Simulation summary

PBEsol gives YNiSi (Pnma, #62) (compare: structure) a volume calculated with the PBEsol functional of 16.52 Å^3/atom and an E_f (PBEsol) of -0.877 eV per atom.

PBEsol gives BaAg2Al3 (P6/mmm, #191) (compare: elements) a volume calculated with the PBEsol functional of 20.89 Å^3/atom and an E_f (PBEsol) of -0.277 eV per atom.

PBEsol predicts that ZrCo2Si2 (I4/mmm, #139) (compare: elements) has a volume calculated with the PBEsol functional of 13.14 Å^3/atom and an E_f (PBEsol) of -0.890 eV per atom.

PBEsol gives YRh5 (P6/mmm, #191) (compare: mixture) a volume calculated with the PBEsol functional of 16.34 Å^3/atom and an E_f (PBEsol) of -0.261 eV per atom. In the lab, YRh5 (P6/mmm) shows a volume of 16.38 Å³/atom (diffraction).

PBEsol gives Ba2MgTe3 (Pnma, #62) (compare: mixture) a volume calculated with the PBEsol functional of 36.04 Å^3/atom and an E_f (PBEsol) of -1.485 eV per atom.

PBEsol predicts that HfCo2B2 (I4/mmm, #139) (compare: mixture) has a volume calculated with the PBEsol functional of 9.89 Å^3/atom and an E_f (PBEsol) of -0.753 eV per atom.

PBEsol predicts that Sr2EuAs4 (Fdd2, #43) (compare: elements) has a volume calculated with the PBEsol functional of 26.65 Å^3/atom, an E_f (PBEsol) of -0.994 eV per atom and a PBEsol max. site moment of 6.69 μB.

PBEsol gives Zr2Ta3Ge4 (P21/c, #14) (compare: elements) a volume calculated with the PBEsol functional of 17.08 Å^3/atom and an E_f (PBEsol) of -0.700 eV per atom.

PBEsol gives ZrNb3C4 (R-3m, #166) (compare: mixture) a volume calculated with the PBEsol functional of 11.39 Å^3/atom and an E_f (PBEsol) of -0.705 eV per atom.